Q: What does r2SCAN give for O6Sb2SnSr (R3) (ε_[0001] = +1.5%, uniaxial) (remark: doubtful)?
A: The volume is 18.3 Å³ per atom.

Task: estimate the BLYP result for GeO5Sr3 (P-43m).
Answer: E_form -2.62 eV atom⁻¹

Task: estimate the MACE-MPA-0 (machine-learned potential) result for CaPPt (I41md) (remark: without LO-TO splitting).
Answer: highest Γ-point phonon frequency 309 cm^-1

Task: estimate the BLYP result for SSeSn (I41md) (ε_[110] = +1%, uniaxial).
Answer: volume 28.6 Å³ per atom

Task: estimate the PET-OMAD-S (machine-learned potential) result for InGa6P7 (R3m).
Answer: volume 20.8 Å³ per atom

Task: estimate the r2SCAN result for BiRhZr (F-43m).
Answer: highest Γ-point phonon frequency of the simulation cell 198.3 cm^-1

Task: estimate the r2SCAN+SOC result for Pb3Si (Pmma).
Answer: E_form 0.30 eV atom⁻¹

Q: What does LDA give for CdHg4Se2Te3 (Imm2) (remark: without LO-TO splitting)?
A: The highest Γ-point phonon frequency is 181 cm^-1.

Q: What does r2SCAN give for Ag2CaS2 (I4/mmm) (remark: doubtful)?
A: The directional harmonic mean hole mass ⟨1/mh*⟩⁻¹ is 0.535 m0.

Q: What does PET-OMat-S (machine-learned potential) give for Ir4La2Nb3Ta (C222)?
A: The E_form is -0.56 eV atom⁻¹.

Q: What does HSE06 give for MgS2Se4Zn5 (Cm)?
A: The theoretical direct gap Eg,dir is 2.729 eV.

Task: estimate the r2SCAN result for Al4CuNi5 (P4/mmm).
Answer: resistivity ρ at 300 K 6.5 μΩ-cm

Q: What does PET-MAD-S 1.6 (machine-learned potential) give for Nb2W2CN3 (P3m1)?
A: The volume is 10.6 Å³ per atom.

Q: What does optB88-vdW give for Sc3GeSe2 (Immm)?
A: The minimum optical phonon frequency ω_min at the Γ point (imaginary modes negative) is 101.2 cm^-1.

Q: What does PET-OMat-S (machine-learned potential) give for ordered Sc0.8Ga0.2N (I4/m)?
A: The incompressibility is 191 GPa.

Q: What does PET-MAD-S 1.6 (machine-learned potential) give for AgCl2Li (P-4m2)?
A: The elastic stiffness coefficient c44 is 4.39 GPa, the Hill-averaged Poisson ratio is 0.445, the longitudinal acoustic velocity (polycrystalline average) is 3.266 km s⁻¹, the polycrystalline transverse sound velocity is 1.025 km s⁻¹ and the Debye temperature from elastic constants is 121.5 K.

Task: estimate the HSE06 result for Mg6O3SSe2 (P1).
Answer: E_form -1.93 eV atom⁻¹

Q: What does MACE-MPA-0 (machine-learned potential) give for BiIn4P3 (P-43m) (fixed In4As3Bi cell)?
A: The minimum optical phonon frequency ω_min at the Γ point (imaginary modes negative) is 53.30 cm^-1.

Q: What does SOGGA give for La2RuSe (R-3m)?
A: The mean density of states in a window of roughly ±0.2 eV centred on EF is 0.471 states/eV per atom.

Task: estimate the r2SCAN result for Cl3GeNa (R3c).
Answer: E_form -1.38 eV atom⁻¹

Q: What does HSE06 give for GeHfMgO5 (Cmc21)?
A: The theoretical band gap is 5.50 eV.

Q: What does MVS give for Br6Na2PbSr (R3) (remark: doubtful)?
A: The directional harmonic mean hole mass ⟨1/mh*⟩⁻¹ is 6.947 m0.

Q: What does PBEsol give for BaCaSr2Te4 (P2/m) ((100) plane strained biaxially by +0.5%)?
A: The minimum optical phonon frequency ω_min at the Γ point (imaginary modes negative) is 45.23 cm^-1, the mean electronic dielectric constant ε∞ is 6.406 and the directionally averaged long-wavelength refractive index is 2.531.

Q: What does HSE12s give for Hf2N (I41/amd)?
A: The mean density of states in a window of roughly ±0.2 eV centred on EF is 0.344 states/eV per atom.

Q: What does LDA give for MoSi2-type AlAu2 (+1% biaxial (001) strain at constant perpendicular cell length) (remark: without LO-TO splitting)?
A: The highest Γ-point phonon frequency is 209 cm^-1.

Task: estimate the SOGGA result for Ga3Sb3Se2Te4 (P-1).
Answer: volume 26.1 Å³ per atom

Q: What does r2SCAN give for CuLuSe2 (P3m1)?
A: The calculated density is 6.202 g/cm³, the nearest-neighbor distance averaged over all atoms is 2.538 Å, the unit cell dimension a is 4.182 Å, the c lattice constant is 7.008 Å and the average distance from the Lu site to its 4 nearest neighbors is 2.650 Å.
Experiment gives CuLuSe2 (trigonal, P-3) a density of 7.35 g/cm³ (X-ray).

Q: What does r2SCAN give for BaO8Se2Sr (P-3m1)?
A: The electron effective mass m* is 0.53 m0.

Task: estimate the HSE06 result for CaSn2 (P-3m1) (ε_[11-20] = +4.5%, uniaxial).
Answer: theoretical band gap 0.00 eV

Q: What does r2SCAN give for AlAuZr (F-43m)?
A: The electron effective mass m* is 0.40 m0.

Q: What does SCAN0 give for As4Ga4HgS (R3m)?
A: The theoretical direct gap Eg,dir is 1.845 eV.

Task: estimate the HSE06 result for fergusonite LaNbO4 ((001) plane strained biaxially by -1.2%).
Answer: theoretical direct gap Eg,dir 5.395 eV
When unstrained LaNbO4 (monoclinic fergusonite, C2/c) is measured, the band gap is 4.35 eV (powder, UV-vis diffuse reflectance).